We ran r2SCAN+rVV10 on monoclinic MoSeTe (Cm) and found that its unit-cell parameter a is 28.16 angstrom, its cell length b is 3.424 angstrom and its c is 5.925 angstrom. We ran RPBE on beta-N4Si3 (P63/m) and found that its computed min. direct gap is 4.560 eV. In the lab, N4Si3 (cubic spinel, Fd-3m) shows a band gap of 4.8 eV (powder, soft X-ray absorption and emission spectroscopy). We ran DFT-PBEsol on W substituting for Hf in HfTiN2 (C2/m) (25% W) and found that its unit-cell parameter a is 10.15 angstrom, its cell length b is 3.069 angstrom, its c is 5.324 angstrom, its mean dopant-site bond length (CN = 6) is 2.190 angstrom and its atomic volume change ΔΩ/Ω0 is -2.017 %. When As on the Se site (next to 1 Hg and 5 Sn) in monoclinic HgSeSnTe (Pm) (25% As doping, -1.6% biaxial strain in the (100) plane ({100} in the parent tetragonal cell)) is calculated with rVV10, the unit-cell parameter a is 4.366 angstrom, the cell length b is 4.261 angstrom, the c is 12.33 angstrom, the mean dopant-site bond length (CN = 6) is 2.987 angstrom and the atomic volume change ΔΩ/Ω0 is -1.200 %. When a neutral In antisite on the Ga site in hexagonal ordered In0.5Ga0.5S (P-6m2) (supercell size: 32 atoms) is calculated with DFT (LDA), the computed largest eigenvalue gap in the neighborhood of the Fermi level is 0.827 eV and the computed energy separation between the highest filled and lowest empty states is 0.827 eV. We ran PBE0@PBE on the (100) surface of Ga2AlNP2 (Imm2) (5.5 Å film) and found that its IP is 5.94 eV. When monoclinic ordered Hf0.5Zr1.5CN (Cm) is calculated with PET-OMat-S (machine-learned potential), the B0 is 233 GPa. When a neutral F vacancy (site 2 of 3) in MgZn3F8 (Immm) (36-atom cell) is calculated with DFT-r2SCAN, the average outward breathing displacement of the defect's nearest neighbours is -0.074 angstrom and the largest displacement of a host atom is 0.090 angstrom.